Computed values

monoclinic V3Mo8 (100) in C2/m, no. 12 (9.4 Å film) was studied in r²SCAN+SOC, where its calculated band gap equals 0.0 eV. orthorhombic chromium disilicide (CrSi2) in Fddd, no. 70 was studied in PET-OMat-S (machine-learned potential), where its volume per atom equals 12 Å^3/atom. Experiment gives CrSi2 (P6422) a volume of 12.02 Å³/atom (diffraction). Within LDA, a substitutional Sb impurity at the P site (Sb_P) (site 3 of 5) in monoclinic Mo8P5 in Pm, no. 6 (1 in 10) (remark: doubtful: it includes the strain energy of another functional's geometry) is found to have a substitutional energy of 3.1 eV. A substitutional Sr impurity at the Ba site (Sr_Ba) in orthorhombic Ba2Sc2O5 in Pbam, no. 55 (1 in 8) was studied in r²SCAN+rVV10, where its substitutional energy equals 0.0 eV.